First-principles data

Crystal  Symmetry  Case  Theory  Remark  Computed smallest direct gap [eV]  expt.
GeSb2S4  -  free-standing 2D crystal, under an in-plane biaxial strain of -0.5%  PBE0@PBE  -  1.345  -
LiBGeO4  I-4  -  HSE06@PBE  -  6.713  -
ordered Sc2Ga0.5Al0.5As3  P3m1  -  PBEsol  -  0.862  -
h-BN  P6_3/mmc  -1% (0001) biaxial strain  GW (G₀W₀@PBE)  -  5.041  BN (hexagonal (h-BN), P63/mmc): smallest direct gap 6.4 eV (film, 300 K, photocurrent spectroscopy)
GeCSi2O8  C2  -  r2SCAN  -  5.448  -
Na2SeCl3I3  R3m  under 2 GPa pressure  HSE06@PBE  -  1.601  -
γ-TeO2  -  +0.75% (001) biaxial strain  HSE06@PBE  -  4.365  unstrained TeO2 (alpha-TeO2 (paratellurite), P41212): smallest direct gap 3.79 eV (powder, diffuse reflectance spectroscopy)
TiBaTe2H2  Pmm2  -  HSE03  -  0.534  -
ordered CdSe0.5Te0.5  -  free-standing 2D crystal  HSE06  doubtful: the step to a band edge, which was taken from another method's bands, may not hold here  0.628  -
monoclinic NiP2  C2/c  -  PBE  -  0.429  optical gap 0.73 eV (300 K, direct)
CuAu-ordered GaP0.5As0.5  P-4m2  -  GW (G₀W₀@LDA)  -  1.605  GaP0.5As0.5 (alloy, F-43m): smallest direct gap 2.04 eV (polycrystal, 1e+17 carriers per cm³, 300 K, electroreflectance)
Zr3PbO4Cl6  Fm-3m  under 12 GPa pressure  HSE06@PBE  -  3.149  -
Al4Br7  R-3m  keeping the In4Br7 lattice  optB86b-vdW  -  2.354  -
BaCa3O4  C2/m  on the lattice of SrCa3O4  PBE+D3(BJ)  -  2.903  -
MoNa2O4  Cmcm  keeping the Na2CrO4 lattice  PBE  -  4.347  unstrained MoNa2O4 (Fd-3m): optical gap 4.57 eV (absorption edge from [F(R)hv]^2 plot, UV-Vis diffuse reflectance)
B4N3P  R-3m  +4.5% shear, axes [1-100] and [11-20]  PBE+D3(BJ)  -  2.537  -